Calculated properties

With DFT-r2SCAN, we obtain for NaCl-type lanthanum mononitride an atomic volume of 19 Å3/atom. Measurements on it find a volume of 18.30 Å³/atom (diffraction).